HgBiSb [P3m1] by DFT-PBEsol => volume 29.1 Å³/atom
InCsSe [#63] by DFT-PBEsol => volume 35.3 Å³/atom
ordered Bi₂Te₀.₅Se₂.₅ [#8] by HSE06+D3(BJ) => volume 28.1 Å³/atom
Zn₃MgSe₃Te [#38] by DFT (LDA) => volume 24.2 Å³/atom
Al₂Cd₂O₅ [#46] by MS1 => volume 11.3 Å³/atom
AlAu₂Hf [#194] by r2SCAN+SOC => volume 18.1 Å³/atom
Heusler Zn₂YMg by PET-MAD-S 1.6 (machine-learned potential) => volume 19.7 Å³/atom
Th₂ZnMgN₄ [#25] by rVV10+SOC => volume 16.1 Å³/atom
YTi2Al4 [I4/mmm] by TPSS => volume 18.2 Å³/atom
BeRb₂Cs₂P₂ [#166] by WC => volume 37.1 Å³/atom
RhW [#51] by HISS => volume 14.3 Å³/atom
KLaO2 [P63/mmc] by DFT (LDA) => volume 17.6 Å³/atom [expt.: KLaO2 (R-3m): volume = 18.49 Å³/atom (diffraction)]